Task: estimate the PBEsol result for FrGaO2 (No. 122) ((001) plane strained biaxially by -3.6%).
Answer: softest optical mode frequency at q = 0 (negative if unstable) 25.01 cm-1, average electronic part of the relative permittivity 3.913, isotropically averaged refractive index n(λ → ∞) 1.978 and birefringence (n_e − n_o) -0.005

Q: What does LDA give for TiCuAl (No. 194) (remark: without LO-TO splitting)?
A: The highest optical phonon frequency at Γ is 375 cm-1.

Task: estimate the r2SCAN result for Co2RhNi3Zn6 (No. 71).
Answer: a 4.053 angstrom, unit-cell parameter b 5.743 angstrom, lattice constant c 12.16 angstrom, mass per unit volume 9.258 g/cm³ and mean nearest-neighbour distance 2.454 angstrom

Task: estimate the LDA result for Cs2TiSe3 (No. 63) (remark: doubtful: it includes the strain energy of another functional's geometry).
Answer: ΔH_f -1.29 eV per atom

Task: estimate the LDA result for 3R-GaSe.
Answer: theoretical band-gap energy 0.77 eV
Measurements on it find a band gap of 2.0 eV.

Q: What does PBEsol give for YTlSTe (No. 160)?
A: The softest optical mode frequency at q = 0 (negative if unstable) is 49.50 cm-1, the average electronic part of the relative permittivity is 9.813, the average lattice thermal conductivity at 300 K is 1.182 W/m-K, the basal-plane (⊥ c) lattice thermal conductivity at T = 300 K is 1.397 W/m-K, the mean phonon thermal conductivity κ_ph at 300 K, excluding phonon-isotope scattering is 1.186 W/m-K and the isotropically averaged refractive index n(λ → ∞) is 3.132.

Q: What does r2SCAN give for LaPt3Al2 (No. 191) (shear strain of +4.5% between the [0001] and [11-20] directions) (remark: without LO-TO splitting)?
A: The highest optical phonon frequency at Γ is 378 cm-1.

Task: estimate the AM05 result for Sr2AuO2Br (No. 166).
Answer: theoretical band-gap energy 2.61 eV

Task: estimate the LDA result for RbK3Na2As2 (No. 156) (remark: doubtful: the gap is so narrow that the bands may be crossed or inverted).
Answer: theoretical smallest valence-to-conduction band gap at the same k-point 0.054 eV

Task: estimate the r2SCAN result for Pt3SSe5 (No. 146) (remark: doubtful: it includes the strain energy of another functional's geometry).
Answer: ΔH_f -0.45 eV per atom

Task: estimate the PBEsol result for YWN3 (No. 161) (-3% axial strain along [11-20] at fixed cross-section) (remark: without LO-TO splitting).
Answer: highest optical phonon frequency at Γ 1009 cm-1

Q: What does r2SCAN give for BaVNiP2 (No. 119) (+1.6% biaxial (110) strain at constant perpendicular cell length)?
A: The softest optical mode frequency at q = 0 (negative if unstable) is 73.31 cm-1.